Simulation summary

B1 F4 Na1 (space group Pmn21, #31)
functional: r²SCAN
volume: 11.8 Å³ per atom
experiment: B1 F4 Na1 (Cmcm): volume 12.11 Å³/atom (diffraction)

Ni1 Rh2 (space group Immm, #71)
functional: GGA-PBE
net moment: 0.00 μB per atom

Co1 Cu1 Mn2 Se4 (space group I-4, #82), transition: Curie
functional: r2SCAN linear response, Monte Carlo
Curie temperature by linear response: 496 K

YIrGe (space group P-6m2)
functional: GGA-PBE
net moment: 0.00 μB per atom

Li2CrO4 (space group I-42d)
functional: GGA-PBE
net moment: 0.00 μB per atom

B2 Na2 O6 Ti1 (space group R-3m, #166)
functional: r2SCAN+rVV10
net moment: 0.00 μB per atom

Cl1 O5 Rb1 Ru2 (space group Cm, #8)
functional: r2SCAN+rVV10
energy of formation: -1.23 eV per atom

CsAlF4 (space group P-62m)
functional: r²SCAN
density: 4.08 g/cm³
energy above competing phases: -15 meV/atom
cohesive energy: 4.94 eV/atom

F2 O10 Si4 V3 (space group C2/m, #12)
functional: r2SCAN+rVV10
largest atomic moment: 2.17 μB
magnetisation: 0.00 T
lead of parallel spins over the best other order: -173 meV per magnetic atom

Fe2 Nb1 Ni1 O6 (space group R3, #146)
functional: r²SCAN
energy of formation: -1.93 eV per atom

Ca2 Fe1 P2 (space group Ibam, #72)
functional: r²SCAN
energy of formation: -1.04 eV per atom

Be1 Ir1 Ta1 (space group Pnma, #62)
functional: GGA-PBE
density: 15.66 g/cm³
energy above competing phases: -70 meV/atom
cohesive energy: 6.97 eV/atom
states at Fermi level: 0.53 per eV per atom